compound; symmetry; functional; result; experiment
LaPtSi; I41md; r2SCAN; magnetic moment per atom 0.00 Bohr magnetons per atom; -
SbF5 (antimony pentafluoride); I4/m; r2SCAN; "Fröhlich coupling constant for electrons 4.32; Eb of the large electron polaron 208.3 meV; dimensionless Fröhlich parameter α (holes) 22.64; mean LO-phonon energy ELO 45 meV; electronic dielectric constant used for the polaron calculation 2.12; static dielectric constant used in the polaron calculation 5.5"; -
Si3P2; C2/m; HSE06; computed minimum vertical gap between the valence and conduction bands 2.04 eV; -
K3OCl; Pnma; r2SCAN+rVV10; low-frequency dielectric constant 8.6; -
AgWO3(OH)·H2O; P21; r2SCAN+rVV10; "ρ_calc 6.03 g cm⁻³; formation energy ΔEcp relative to the most competing phases 25 meV/atom; E_coh 4.71 eV atom⁻¹"; -
orthorhombic iron ditelluride; -; r2SCAN; magnetic moment per atom 0.00 Bohr magnetons per atom; -
NiRhH2; R-3m; r2SCAN; "ρ_calc 9.44 g cm⁻³; formation energy ΔEcp relative to the most competing phases 60 meV/atom; E_coh 3.65 eV atom⁻¹; electronic density of states at the Fermi level N(EF) 0.60 per eV per atom"; -
LaSbO3; I4mm; derived from G₀W₀@r2SCAN; computed G0W0 band gap 3.28 eV; -
CsTaTe3; C2221; r2SCAN+rVV10; computed bandgap energy 0.00 eV; -
BaCu2S2; P-3m1; r2SCAN; computed minimum vertical gap between the valence and conduction bands 1.24 eV; BaCu2S2 (α, Pnma): band gap = 2.3 eV
NaZnNb3O9; Cc; HSE06; computed minimum vertical gap between the valence and conduction bands 3.22 eV; -
SeO2 (selenium dioxide); P212121; r2SCAN+rVV10; cell volume per atom 14.4 Å3/atom; SeO2 (P42/mbc): volume = 14.58 Å³/atom (139 K, diffraction)
TlSr2NbO6; R-3; a calculation of effective masses (r2SCAN on HSE06's structure, without spin-orbit coupling); "smallest principal effective mass of holes 1.23 m_e; effective hole mass mh* along the direction of largest mass 1.31 m_e; splitting between the top two valence bands at the VBM 0.07 eV; smallest splitting between the lowest and next conduction bands near the conduction band minimum 1.46 eV; minimum energy spacing between the highest and second-highest valence bands near the band edge 0.02 eV"; -
Rb2TeI2Cl4; P-1; r2SCAN+rVV10; low-frequency dielectric constant 8.7; -
Ba2ZnWO6; Fm-3m; PBEsol, quasi-harmonic to first order; "average linear thermal expansion coefficient at 300 K (PBEsol) 11.7 ppm/°C; mean linear CTE (300–1000 K, PBEsol) 12.9 ppm/°C; average Grüneisen parameter at 300 K (PBEsol) 1.90"; -
CaZn2; Imma; r2SCAN+rVV10; cell volume per atom 20.3 Å3/atom; -
LaBr4O2(ClO2); P-1; r2SCAN+rVV10; E_f -0.83 eV atom⁻¹; -
CrI3; P63/mcm; r2SCAN+rVV10; "ρ_calc 5.09 g cm⁻³; formation energy ΔEcp relative to the most competing phases 32 meV/atom; E_coh 2.64 eV atom⁻¹"; "CrI3 (P3112): density = 5.36 g/cm³ (X-ray); CrI3 (phase not stated): cohesive energy = 2.39 eV per atom (heats of formation)"
ilmenite sodium antimonate; -; r2SCAN+rVV10; magnetic moment per atom 0.00 Bohr magnetons per atom; -
cubic perovskite CsCaF3; Pm-3m; r2SCAN; magnetic moment per atom 0.00 Bohr magnetons per atom; -
ThNI; P4/nmm; HSE06; computed bandgap energy 3.76 eV; -
HfIr; Cmcm; r2SCAN; magnetic moment per atom 0.00 Bohr magnetons per atom; -
ScRu3Si2; P6/mmm; r2SCAN+rVV10; highest Sc-45 NQR transition frequency 0.33 MHz; -
YNiSi; P-6m2; PBEsol; "ρ_calc 5.61 g cm⁻³; electronic density of states at the Fermi level N(EF) 0.81 per eV per atom"; -